DFT results

When a F$_\text{H}$ center (next to 1 Si) in ZnSiH$_6$ [#74] (1 in 24) is calculated with GGA-PBE, the lattice constant a is 6.346 Å, the lattice constant b is 6.431 Å, the lattice constant c is 9.465 Å, the mean distance from the doped site to its nearest neighbour is 1.726 Å and the change in volume per atom is 1.057 %. We ran SevenNet-l3i5 (machine-learned potential) on a Cr$_\text{Mo}$ center (next to 6 Se) in MoSeTe [#187] (1 in 8) (remark: doubtful: it includes the strain energy of another functional's geometry) and found that its substitution energy is 0.79 eV. We ran rev-vdW-DF2 on an As$_\text{Ge}$ center in Si$_4$C$_3$Ge [#38] (1 in 4) and found that its density of states within about 0.4 eV of the Fermi level is 0.104 states/eV per atom. We ran GGA-PBE on a Pt$_\text{Cu}$ center in ordered CuIn$_{0.5}$Ga$_{0.5}$O$_2$ [#164] (1 in 8) and found that its theoretical widest gap near the Fermi level is 0.353 eV and its theoretical gap between filled and empty levels is 0.019 eV. When the Al$_2$CTe (11-20) surface [#160] (9.0 Å film) is calculated with GGA-PBEsol, the ionization potential is 4.46 eV. When a neutral H$_\text{i}$ center in Au$_2$Cu [#164] (27-atom cell) is calculated with GGA-PBE, the largest shift of a host atom is 0.097 Å. When a sheet of HfSSe [#156] (3 layers) is calculated with DFT-LDA (remark: doubtful), the electron affinity is 5.33 eV. We ran GGA-PBE on Cd substituting for Ag (site 4 of 4) in Ag6AlSn [Pmm2] (1 in 24) and found that its lattice constant a is 4.755 Å, its lattice constant b is 6.067 Å, its lattice constant c is 5.116 Å, its mean distance from the doped site to its 12 nearest neighbours is 2.994 Å and its change in volume per atom is 0.847 %. We ran PBE+D3 on a sheet of romarchite (tin(II) oxide) (1 layer) and found that its ionization potential is 5.42 eV. Experimentally, SnO (P4/nmm) has an ionisation energy of 4.65 eV (film, p-type, measured in air, photoelectron spectroscopy in air). When a neutral V$_\text{Te}$ center (site 2 of 3) in a sheet of ordered Bi$_2$Se$_{0.5}$Te$_{2.5}$ (20-atom cell) is calculated with HSE06+D3(BJ), the theoretical widest gap near the Fermi level is 0.762 eV and the theoretical gap between filled and empty levels is 0.762 eV. When ordered Hf$_{0.5}$Ti$_{0.5}$VSi$_4$ [#8] is calculated with GGA-PBE, the mean distance from Ti to its 10 nearest neighbours is 2.701 Å and the mean distance from Hf to its 10 nearest neighbours is 2.736 Å. When PtPdSi$_2$ [#31] is calculated with GGA-PBE, the density of states within about 0.4 eV of the Fermi level is 0.265 states/eV per atom. We ran GGA-PBE on the (110) surface of rutile ZnF2 [P42/mnm] (10.2 Å film) and found that its electron affinity is 5.10 eV. When a neutral V$_\text{S}$ center in CdPbSSe [#160] (28-atom cell) is calculated with HSE, the theoretical widest gap near the Fermi level is 0.812 eV and the theoretical gap between filled and empty levels is 0.812 eV. When a neutral V$_\text{Si}$ center (site 2 of 2) in ordered Ge$_{0.25}$Si$_{0.75}$O$_2$ [#10] (48-atom cell) is calculated with GGA-PBEsol, the mean outward shift of the defect site's first shell of neighbours is 0.134 Å and the largest shift of a host atom is 0.168 Å. When ordered GeS$_{0.2}$Te$_{0.8}$ [#8] is calculated with DFT-LDA (remark: doubtful: it includes the strain energy of another functional's geometry), the formation energy is -0.09 eV/atom. When a neutral Pt$_\text{i}$ center in CaF2-type PtGa$_2$ (24-atom cell) is calculated with r²SCAN, the largest shift of a host atom is 0.092 Å. We ran GGA-PBE on the cobalt distannide (101) surface [#140] (6.1 Å film) (remark: doubtful: it includes the strain energy of another functional's geometry) and found that its surface energy is 0.62 J/m2. When a sheet of Ga$_6$Te$_3$Se$_2$S is calculated with r²SCAN (remark: doubtful), the ionization potential is 5.71 eV. When the CaF2-type nickel disilicide (111) surface (12.4 Å film) is calculated with GGA-PBEsol, the mean distance to the nearest neighbour is 2.317 Å, the distance between the film's outermost nuclei is 10.68 Å and the shortest distance between two atoms is 2.299 Å. We ran r²SCAN on the rock salt scandium monocarbide (001) surface [#225] (9.3 Å film) and found that its mean distance to the nearest neighbour is 2.310 Å, its distance between the film's outermost nuclei is 6.973 Å and its shortest distance between two atoms is 2.293 Å. When the (11-20) Ge3SSeTe surface [P3m1] (film thickness 7.9 Å) is calculated with WC, the ionization potential is 4.72 eV. When a S$_\text{I}$ center in lithium iodide [#186] (1 in 18) is calculated with GGA-PBEsol, the net spin moment of the cell is 1 μB and the largest spin moment on one atom is 0.346 μB. When Te$_5$Se [#3] is calculated with GGA-PBE, the elastic Debye temperature is 150.3 K. When an In$_\text{Al}$ center in wurtzite aluminium nitride (1 in 24) is calculated with HSE06@PBE, the theoretical widest gap near the Fermi level is 4.952 eV and the theoretical gap between filled and empty levels is 4.952 eV. Experiment gives undoped AlN (wurtzite, P63mc) a band gap of 6.2 eV (298 K). We ran GGA-PBEsol on the orthorhombic lanthanum indium oxide (100) surface (5.9 Å film) and found that its theoretical smallest direct gap is 2.277 eV. We ran GGA-PBEsol on the Ru$_2$NiCu (11-20) surface [#166] (5.2 Å film) and found that its density of states within about 0.2 eV of the Fermi level is 1.643 states/eV per atom. When the PtNiAl$_2$ (100) surface [#31] (8.3 Å film) is calculated with SevenNet-0 (machine-learned potential), the surface energy is 1.46 J/m2. We ran HSE06@PBE on the (110) surface of LiZnN [F-43m] (5.2 Å film) and found that its theoretical smallest direct gap is 1.536 eV. Experimentally, bulk LiZnN (F-43m) has a band gap of 1.98 eV (photoacoustic spectroscopy). We ran r²SCAN on a neutral V$_\text{Si}$ center in hafnium(IV) silicate [#65] (24-atom cell) and found that its net spin moment of the cell is 4 μB and its largest spin moment on one atom is 0.558 μB. We ran mBJ on TlInBi$_2$F$_8$ [#8] and found that its theoretical band gap is 4.19 eV. When ordered InSe$_{0.5}$S$_{0.5}$ [#164] is calculated with PBE+D2, the theoretical band gap is 0.56 eV.